With PBEsol, we obtain for the Zr-Zn-Sn-Al compound ZrZnSnAl in Pmmm (remark: without LO-TO splitting) a highest-frequency Γ mode without LO–TO splitting of 303 cm-1. With MS2, we obtain for Ba2SrSn2O7 in I4/mmm an average electron effective mass of 0.35 m0. Calculations on C6H4F8N2O6 in P-1 (-0.8% biaxial strain in the (100) plane) with HISS yield a theoretical Eg of 7.31 eV. With HSE06+D3, we obtain for GeH3BCl5NSi in P21/m an a-axis lattice constant of 7.689 Å, a b lattice parameter of 7.159 Å, a lattice constant c of 9.313 Å, a density of 1.983 g/cm³, an avg. NN distance rNN of 1.684 Å and a lattice angle β of the conventional cell of 92.34 °. Calculations on B6As5Sb in Cm (-2% biaxial strain in the (001) plane) with r²SCAN yield an average electron effective mass of 0.29 m0. With SevenNet-l3i5+D3(BJ) (machine-learned potential), we obtain for C4H12Br6O4Ta2 in P-1 (-3% biaxial strain in the (001) plane) (remark: doubtful: it relaxed to a cell whose proportions differ from the given one's by over 8%) an energy difference ΔE with respect to the unstrained lattice of 2.774 meV/atom and an avg. in-plane stress (+ = tension) of -1.095 GPa. With HSEsol, we obtain for tetragonal zircon bismuth vanadate a theoretical smallest direct gap of 3.804 eV. With PBEsol, we obtain for the potassium lanthanum niobium oxide K2LaNb5O15 in P4/mbm (-3.6% biaxial strain in the (001) plane) (remark: without LO-TO splitting) a highest-frequency Γ mode without LO–TO splitting of 978 cm-1. Calculations on Si2GeSn in Pmm2 (+1.5% biaxial strain in the (001) plane) with PBEsol (remark: without LO-TO splitting) yield a highest-frequency Γ mode without LO–TO splitting of 433 cm-1. With r²SCAN, we obtain for titanium monoboride in Pnma (+1.5% uniaxial strain along [100]) a longest B–neighbour distance in the first coordination sphere of 1.810 Å and a ⟨ε⊥⟩ of -0.268 %. Calculations on Cs2MoOCl5 in I4mm with MACE-MPA-0 (machine-learned potential) yield a G_Hill of 2.97 GPa, an E_VRH of 7.91 GPa, an elastic constant C11 of 7.71 GPa, an elastic constant C12 of 4.96 GPa, an elastic constant C13 of 9.32 GPa and an elastic constant C33 of 27.37 GPa. Calculations on the Ti-Ta-Mo-Ir compound TiTaMoIr in F-43m with WC yield a formation enthalpy of -0.58 eV atom⁻¹. Calculations on Zr2Ti4GeAs2 in Amm2 (at 4.5 GPa) with AM05 yield a D(E) averaged from about 0.2 eV below to about 0.2 eV above EF of 0.541 states/eV per atom. With r²SCAN, we obtain for the iron selenide Fe9Se10 in P-1 a net magnetization of 1.60 Bohr magnetons per atom. Calculations on the Mn-Fe-Co compound MnFe6Co in P4/mmm with PBEsol yield an a-axis lattice constant of 3.939 Å, a lattice constant c of 5.585 Å, a density of 8.602 g/cm³, an avg. NN distance rNN of 2.412 Å, a shortest center-to-vertex distance in the Co coordination polyhedron of 2.419 Å and a longest Co–neighbour distance in the first coordination sphere of 2.419 Å. Calculations on the calcium copper fluoride Ca2CuF8 in C2/m (+3% biaxial strain in the (010) plane) with AM05 yield a largest on-site spin moment of 0.028 μB. With PET-OMat-S (machine-learned potential), we obtain for the Fe-Al compound Fe3Al5 in P4/mmm (remark: without LO-TO splitting) a highest-frequency Γ mode without LO–TO splitting of 433 cm-1. Calculations on the zirconium platinum cobalt silicide Zr2PtCo3Si4 in P-4m2 with AM05 yield a theoretical Eg of 0.00 eV. With PBEsol, we obtain for Ca2Bi2S7 in Imma (on the lattice of Sr2Bi2S7) (remark: doubtful) a D(E) averaged from about 0.4 eV below to about 0.4 eV above EF of 0.246 states/eV per atom. Calculations on the yttrium scandium copper oxide YScCu2O4 in P-3m1 (-3.6% biaxial strain in the (0001) plane, other dimensions held) with PBEsol yield an energy difference ΔE with respect to the unstrained lattice of 33.23 meV/atom and an avg. in-plane stress (+ = tension) of -11.12 GPa. With SevenNet-l3i5 (machine-learned potential), we obtain for the Nb-W-Al-Rh compound NbWAl2Rh2 in Imm2 (remark: without LO-TO splitting) a highest-frequency Γ mode without LO–TO splitting of 519 cm-1. Calculations on InBi2Se4 in R-3m with vdW-DF3-opt1 yield a volume per atom of 27.2 Å³ per atom. Calculations on the Zn-Ga-In compound Zn2GaIn in Pmma (on the lattice of Zn2GaAl) with PBEsol yield an avg. NN distance rNN of 2.667 Å and a mean bond length between the In site and its 12 nearest neighbours of 2.877 Å. With PBEsol, we obtain for the Ti-Nb-Mo compound Ti2NbMo5 in I4/mmm a D(E) averaged from about 0.4 eV below to about 0.4 eV above EF of 0.965 states/eV per atom. Calculations on the Ta-Cr-Ru compound Ta2CrRu in Fm-3m with r²SCAN yield a volume per atom of 15.2 Å³ per atom. Calculations on the manganese niobium sulfide MnNbS4 in P2/m with HSE06+D3(BJ) yield a net magnetization of 0.63 Bohr magnetons per atom. With SevenNet-l3i5 (machine-learned potential), we obtain for HfZrRuNi in P4mm a formation enthalpy of -0.57 eV atom⁻¹. Measurements on unstrained LaSF (tetragonal, PbFCl type, P4/nmm) find a refractive index of 2.06 (least principal value, immersion). With PBEsol, we obtain for lanthanum fluorosulfide in P4/nmm (-0.5% biaxial strain in the (001) plane) (remark: doubtful) a mean electronic dielectric constant ε∞ of 5.821 and a n_avg (long-wavelength limit, mean over directions) of 2.413. With sX-LDA, we obtain for the barium palladium arsenide BaPdAs in P-6m2 a volume per atom of 24.7 Å³ per atom. With MEAM (force field), we obtain for the Co-Al compound Co7Al in Fm-3m (+1.5% biaxial strain in the (001) plane) an energy difference ΔE with respect to the unstrained lattice of 2.965 meV/atom and an avg. in-plane stress (+ = tension) of 2.580 GPa. Calculations on Bi2Si2O7 in Fd-3m with r²SCAN (remark: doubtful) yield a hole effective mass (harmonic mean over directions) of 2.531 m0. In experiments on unstrained GeO2 (P3221), the volume is 13.53 Å³/atom (diffraction). Calculations on alpha-quartz germanium dioxide in P3121 (+0.75% uniaxial strain along [1-100]) with r²SCAN yield a volume per atom of 13.7 Å³ per atom.